{"formula": "MnZn3", "sg": "P6_3/mmc", "case": "-1% [1-100] uniaxial strain", "xc": "PBEsol", "DOS near EF (about ±0.2 eV) [states/eV per atom]": 0.425, "spin polarization P close to the Fermi level [%]": -17.96, "maximum site-projected spin moment [Bohr magnetons]": 2.991, "strain-induced change in total energy [meV/atom]": 0.468, "uniaxial stress σ (positive in tension) [GPa]": -1.210, "measured": "unstrained MnZn3 (α): ordered moment = 2.5 μB (for Mn, neutron diffraction)"}
{"formula": "NaBaTiNbO6", "sg": "F-43m", "xc": "r2SCAN", "average volume per atom [Å³ per atom]": 12.5}
{"formula": "ordered In0.2Al0.8Sb", "sg": "R3m", "xc": "PET-OMAD-S (machine-learned potential)", "minimum optical phonon frequency ω_min at the Γ point (imaginary modes negative) [cm⁻¹]": 30.14}
{"formula": "Bi2Mg3", "sg": "Pn-3m", "xc": "PBEsol", "E_form [eV/atom]": -0.10, "measured": "Bi2Mg3 (La2O3 type (D5_2), P-3m1): formation enthalpy = -155 kJ/mol (298 K)"}
{"formula": "FeLi2NiO4", "sg": "I-4m2", "xc": "SevenNet-0 (machine-learned potential)", "modulus of rigidity (Hill average) [GPa]": 43.45, "modulus of elasticity (Hill average) [GPa]": 112.1, "single-crystal elastic constant C11 [GPa]": 149.8, "single-crystal elastic constant C12 [GPa]": 89.01, "single-crystal elastic constant C13 [GPa]": 64.62, "single-crystal elastic constant C33 [GPa]": 98.47}
{"formula": "GeHfO8Si2", "sg": "I-4m2", "case": "+2% isotropic strain within the (110) plane", "xc": "PBEsol", "direction-averaged hole mass mh (harmonic mean) [m0]": 1.835, "strain-induced change in total energy [meV/atom]": 7.688, "mean biaxial stress (tension positive) [GPa]": 6.177}
{"formula": "Mn2STe", "sg": "R-3m", "case": "+1.2% uniaxial strain along [0001]", "xc": "PBEsol", "total magnetic moment per atom [μ_B/atom]": 0.00}
{"formula": "O4SiTi", "sg": "F-43m", "xc": "PBE+U", "modulus of rigidity (Hill average) [GPa]": 25.88, "modulus of elasticity (Hill average) [GPa]": 72.05, "single-crystal elastic constant C11 [GPa]": 133.5, "single-crystal elastic constant C12 [GPa]": 100.0, "single-crystal elastic constant C44 [GPa]": 34.67}
{"formula": "BaO3Ta", "sg": "Pm-3m", "case": "+1.5% isotropic strain within the (111) plane", "xc": "PET-OMAD-S (machine-learned potential)", "minimum optical phonon frequency ω_min at the Γ point (imaginary modes negative) [cm⁻¹]": 98.75}
{"formula": "LaThW2B8", "sg": "Amm2", "case": "+0.75% biaxial strain in the (001) plane", "xc": "LDA", "DOS near EF (about ±0.4 eV) [states/eV per atom]": 0.255}
{"formula": "BeCdSe3Zn", "sg": "P3m1", "xc": "HSE06@PBE", "computed Eg^dir [eV]": 2.093}
{"formula": "rock-salt InSb", "sg": "Fm-3m", "xc": "MACE-MPA-0 (machine-learned potential)", "average volume per atom [Å³ per atom]": 28.6, "measured": "InSb (F-43m): volume = 33.85 Å³/atom (diffraction)"}
{"formula": "tetragonal O3SrTi", "sg": "I4/mcm", "case": "-1% [001] uniaxial strain", "xc": "r2SCAN", "average volume per atom [Å³ per atom]": 11.9, "measured": "unstrained O3SrTi (I4/mcm): volume = 11.84 Å³/atom (diffraction)"}
{"formula": "GeN2Zn", "sg": "P2_1/c", "xc": "PBE", "remark": "doubtful: it includes the strain energy of another functional's geometry", "E − E(Pna21) [meV/atom]": 69.32}
{"formula": "C2TaZr", "sg": "P4/mmm", "xc": "optB86b-vdW", "DOS near EF (about ±0.2 eV) [states/eV per atom]": 0.287, "mean Fermi speed [10⁵ m/s]": 7.358, "modulus of rigidity (Hill average) [GPa]": 205.2, "modulus of elasticity (Hill average) [GPa]": 494.7, "single-crystal elastic constant C11 [GPa]": 531.6, "single-crystal elastic constant C12 [GPa]": 190.0}
{"formula": "Ba3N4O9Si6", "sg": "P3", "case": "-1.5% isotropic strain within the (0001) plane", "xc": "SevenNet-l3i5 (machine-learned potential)", "strain-induced change in total energy [meV/atom]": 4.502, "mean biaxial stress (tension positive) [GPa]": -3.250}
{"formula": "B1 PbSe", "xc": "PET-MAD-S 1.6 (machine-learned potential)", "remark": "doubtful: it includes the strain energy of another functional's geometry", "E_form [eV/atom]": -0.69, "measured": "formation enthalpy = -102.9 kJ/mol, or -0.5332 eV/atom (298 K)"}
{"formula": "InBN2", "sg": "P-6m2", "xc": "r2SCAN", "remark": "doubtful: it includes the strain energy of another functional's geometry", "E_form [eV/atom]": 1.10}
{"formula": "NaNiTe2", "sg": "C2/c", "xc": "LAK", "total magnetic moment per atom [μ_B/atom]": 0.18}
{"formula": "MoSSe", "sg": "P-6m2", "case": "+3% isotropic strain within the (0001) plane", "xc": "GLLB-SC", "remark": "doubtful: the gap is so narrow that the bands may be inverted", "direction-averaged hole mass mh (harmonic mean) [m0]": 0.682}
{"formula": "Br2GeI2Pb", "sg": "R-3m", "xc": "LDA", "E_form [eV/atom]": -1.11}
{"formula": "orthorhombic SrSnO3", "sg": "Pnma", "case": "at 2.5 GPa", "xc": "PBEsol", "relative enthalpy ΔH vs. the Pm-3m polymorph [meV/atom]": -50.95}
{"formula": "Cd3O6SnZn2", "sg": "P3m1", "xc": "MACE-MPA-0 (machine-learned potential)", "minimum optical phonon frequency ω_min at the Γ point (imaginary modes negative) [cm⁻¹]": -32.00}
{"formula": "AuClCuI", "sg": "Pmm2", "xc": "PET-OMat-S (machine-learned potential)", "E_form [eV/atom]": -0.19}
{"formula": "ordered Zr0.25Ti0.75S2", "sg": "C222", "case": "-1% isotropic strain within the (001) plane", "xc": "r2SCAN", "DOS near EF (about ±0.4 eV) [states/eV per atom]": 0.136, "strain-induced change in total energy [meV/atom]": 1.312, "mean biaxial stress (tension positive) [GPa]": -0.864}
{"formula": "Al2BaO6Zr", "sg": "P4/mmm", "xc": "r2SCAN", "unit cell dimension a [Å]": 3.746, "lattice parameter c [Å]": 7.466, "ρ_calc [g/cc]": 6.001, "average nearest-neighbor distance [Å]": 1.998}
{"formula": "CeCo4Si4Y", "sg": "C2/m", "case": "+1% isotropic strain within the (001) plane", "xc": "LDA", "unit cell dimension a [Å]": 10.46, "unit cell dimension b [Å]": 3.876, "lattice parameter c [Å]": 7.614, "ρ_calc [g/cc]": 6.687, "average nearest-neighbor distance [Å]": 2.385, "shortest Si–neighbor distance in the first coordination shell [Å]": 2.228}
{"formula": "Co5Ru3", "sg": "Pmm2", "case": "+3% isotropic strain within the (010) plane", "xc": "MACE-MPA-0 (machine-learned potential)", "average volume per atom [Å³ per atom]": 12.7}
{"formula": "HgMgS4Zn2", "sg": "P3m1", "case": "+2.4% (0001) biaxial strain, out-of-plane dimension fixed", "xc": "PET-OMat-S (machine-learned potential)", "strain-induced change in total energy [meV/atom]": 10.34, "mean biaxial stress (tension positive) [GPa]": 2.858}
{"formula": "AlBN2", "sg": "P-6m2", "case": "under 2 GPa", "xc": "LDA", "computed Eg^dir [eV]": 2.119}
{"formula": "Heusler Ag2LiSn", "xc": "PBE", "single-crystal elastic constant C44 [GPa]": 39.09, "Poisson's ratio νH in the Hill approximation": 0.365}
{"formula": "Al3BIn2N6", "sg": "Cm", "case": "with the lattice vectors of Ga2Al3BN6", "xc": "LDA", "computed energy gap [eV]": 2.11}